Within HSEsol, W2MoSi in Ama2 is found to have a calculated band gap Eg of 0.00 eV.

tetragonal Ga3AlN4 in #121 (-3% uniaxial strain along [001]) was studied in HSE06, where its calculated band gap Eg equals 3.62 eV. In the lab, Al0.25Ga0.75N (alloy) shows an optical gap of 4.2 eV (film, nanostructure, 10 K, approximate absorption edge, waveguide layer in GaN quantum dot heterostructure, photoluminescence excitation).

Within r2SCAN, hexagonal KInSi in #187 is found to have a calculated band gap Eg of 0.20 eV.

Ti4Rh3Au5 in C2/m was studied in r2SCAN+rVV10, where its calculated band gap Eg equals 0.00 eV.

Within HSE06, InGa6As5Sb2 in Imm2 (-2% biaxial strain in the (001) plane) is found to have a calculated band gap Eg of 0.58 eV.

omega-titanium was studied in vdW-DF-cx, where its calculated band gap Eg equals 0.00 eV. Experimentally, Ti (P63/mmc) has a band gap of 0 eV (a metal, no gap).

orthorhombic Ga3AlAs2Sb2 in #25 (+1.6% biaxial strain in the (100) plane) was studied in TASK, where its calculated band gap Eg equals 0.63 eV.

Within HSE06, chalcopyrite silver aluminum ditelluride is found to have a calculated band gap Eg of 2.05 eV. Experimentally, it has a band gap of 2.27 eV (chalcopyrite, direct).